{"formula": "AlInAsSb", "sg": "No. 160", "case": "Se atom occupying an As lattice site, substitution level 1/7", "xc": "PBE+D3", "energy of substitution [eV]": 0.12}
{"formula": "Al2AsP", "sg": "No. 115", "xc": "DFT (PBEsol)", "bulk modulus K [GPa]": 79}
{"formula": "Sn2GeSi", "sg": "No. 25", "xc": "DFT-LDA", "DOS near EF (about ±0.4 eV) [states/eV per atom]": 0.105}
{"formula": "(100)-oriented Pt2GeSi surface", "sg": "No. 31", "case": "7.3 Å thick film", "xc": "DFT (PBE)", "DOS near EF (about ±0.2 eV) [states/eV per atom]": 0.431}
{"formula": "layered hexagonal AlN", "case": "Mg atom occupying an Al lattice site, substitution level 1/16", "xc": "DFT (PBEsol)", "calculated maximum bandgap in the neighbourhood of the Fermi energy [eV]": 3.300, "calculated HOMO-LUMO gap [eV]": 0.000, "measured": "undoped AlN (adamantine, P63mc): band gap 6.2 eV (300 K)"}
{"formula": "IrTiBr6", "sg": "No. 5", "case": "atomically thin sheet, 1-layer-thick film", "xc": "PBE+D3(BJ)", "formation energy [eV/atom]": -0.86}
{"formula": "TiWGe2Si2", "sg": "F222", "case": "(110) surface, 8.2 Å film", "xc": "DFT (PBEsol)", "DOS near EF (about ±0.2 eV) [states/eV per atom]": 0.589}
{"formula": "(10-10)-oriented wurtzite CdS surface", "case": "3.6 Å thick film", "xc": "PBE+D3(BJ)", "CBM depth below vacuum [eV]": 3.73, "measured": "CdS (P63mc): electron affinity 4.5 eV (approximate value)"}
{"formula": "NbTaMgO6", "sg": "No. 113", "case": "Mo atom occupying a Nb lattice site, substitution level 1/4", "xc": "r2SCAN meta-GGA", "total spin magnetic moment of the cell [Bohr magnetons]": 1}
{"formula": "Ag", "sg": "Fm-3m", "case": "(111) surface, 7.2 Å film", "xc": "DFT-LDA", "surface energy γ [J m⁻²]": 1.38, "measured": "Ag (Fm-3m): mean surface energy 1.14 J/m² (crystal-vapor)"}
{"formula": "MnS", "sg": "R-3m", "case": "Cd substituting for Mn, 1 in 14", "xc": "DFT (PBE)", "total spin magnetic moment of the cell [Bohr magnetons]": 5, "max. atomic spin moment ms [Bohr magnetons]": 4.115}
{"formula": "(101)-oriented CoMo surface", "sg": "No. 123", "case": "12.8 Å thick film", "xc": "AM05", "vacuum work function [eV]": 4.73}
{"formula": "TaWO4", "sg": "Cmmm", "case": "(100) surface, 10.5 Å film", "xc": "DFT (PBEsol)", "surface energy γ [J m⁻²]": 1.59}
{"formula": "(110)-oriented zinc-blende NbN surface", "sg": "No. 216", "case": "16.8 Å thick film", "xc": "r2SCAN meta-GGA", "vacuum work function [eV]": 4.08, "measured": "NbN (phase not stated): work function 3.92 eV"}
{"formula": "Cu2Co", "case": "(0001) surface slab, ≈13-Å-thick layer, film plane {111} in the underlying cubic frame, outermost Cu exchanged for Ag", "xc": "DFT (PBE)", "net spin moment [μB per atom]": 0.56}
{"formula": "NbTaTi2O8", "sg": "No. 6", "xc": "DFT (PBEsol)", "average distance between Nb and its 6 nearest neighbours [Å]": 2.036, "average distance between Ta and its 6 nearest neighbours [Å]": 2.012}
{"formula": "(0001)-oriented ilmenite-type MgGeO3 surface", "sg": "No. 148", "case": "13.8 Å thick film", "xc": "DFT-LDA", "remark": "doubtful: it includes the strain energy of another functional's geometry", "surface energy γ [J m⁻²]": 1.29}
{"formula": "Li3Hg", "sg": "No. 225", "xc": "DFT (PBE)", "volume per atom [Å³/atom]": 17.4, "measured": "volume 17.65 Å³/atom (diffraction)"}
{"formula": "NbTa2P3", "sg": "No. 38", "xc": "PET-OMAD-S (machine-learned potential)", "formation energy [eV/atom]": -1.05}
{"formula": "K2TaBiO6", "sg": "Fm-3m", "xc": "SevenNet-l3i5 (machine-learned potential)", "volume per atom [Å³/atom]": 14.1}
{"formula": "Al2B3N5", "sg": "No. 5", "case": "neutral B vacancy (site 2 of 2), 30-atom supercell, elemental reference states", "xc": "MACE-MPA-0 (machine-learned potential)", "defect formation enthalpy ΔHf [eV]": 5.29}
{"formula": "CoNb4P", "sg": "No. 124", "case": "neutral Nb vacancy, 24-atom supercell, elemental reference states", "xc": "DFT (PBEsol)", "remark": "doubtful: it includes the strain energy of another functional's geometry", "defect formation enthalpy ΔHf [eV]": 3.46}
{"formula": "Ni3Zn2Ga", "sg": "P4/mmm", "case": "(110) surface, 5.9 Å film", "xc": "DFT (PBE)", "DOS near EF (about ±0.2 eV) [states/eV per atom]": 0.566}
{"formula": "Au2P3", "sg": "No. 12", "case": "As atom occupying a P lattice site (3-fold site), substitution level 1/18", "xc": "r2SCAN meta-GGA", "a-axis lattice constant [Å]": 5.894, "b [Å]": 14.47, "lattice constant c [Å]": 4.758, "avg. dopant–NN distance (3 neighbors) [Å]": 2.355, "volumetric strain based on volume per atom [%]": 0.806}
{"formula": "MoWRe2Te8", "sg": "No. 6", "xc": "PET-OMat-S (machine-learned potential)", "remark": "doubtful: it includes the strain energy of another functional's geometry", "formation energy [eV/atom]": -0.08}
{"formula": "(111)-oriented Cu3Au-type InNi3 surface", "case": "4.3 Å thick film", "xc": "DFT (PBE)", "surface energy γ [J m⁻²]": 1.25}
{"formula": "CuCo", "sg": "No. 10", "xc": "MEAM (force field)", "lowest optical-branch frequency at the BZ center (negative for an imaginary mode) [cm-1]": 91.98}
{"formula": "gamma-CuI", "case": "Te atom occupying an I lattice site, substitution level 1/16", "xc": "r2SCAN meta-GGA", "energy of substitution [eV]": 0.61}
{"formula": "Ge2BiSbTe5", "sg": "No. 8", "xc": "revTPSS", "remark": "doubtful: it includes the strain energy of another functional's geometry", "excess enthalpy over a mechanical mixture of Cm Ge2Sb2Te5 and Cm Ge2Bi2Te5 [meV per atom]": 0.818}
{"formula": "La2O3", "sg": "No. 191", "case": "F atom occupying an O lattice site, substitution level 1/18", "xc": "PW91", "remark": "doubtful: it includes the strain energy of another functional's geometry", "energy of substitution [eV]": -0.53}
{"formula": "AlScInYO6", "sg": "No. 146", "case": "Zn atom occupying an Al lattice site, substitution level 1/4", "xc": "HSE06 hybrid DFT", "calculated maximum bandgap in the neighbourhood of the Fermi energy [eV]": 4.310, "calculated HOMO-LUMO gap [eV]": 0.000, "total spin magnetic moment of the cell [Bohr magnetons]": 1, "max. atomic spin moment ms [Bohr magnetons]": 0.128}
{"formula": "MgCd2SeTe2", "sg": "P3m1", "case": "neutral Te vacancy (next to 4 Cd), 24-atom cell, from the pure elements", "xc": "DFT (PBE)", "defect formation enthalpy ΔHf [eV]": 2.35}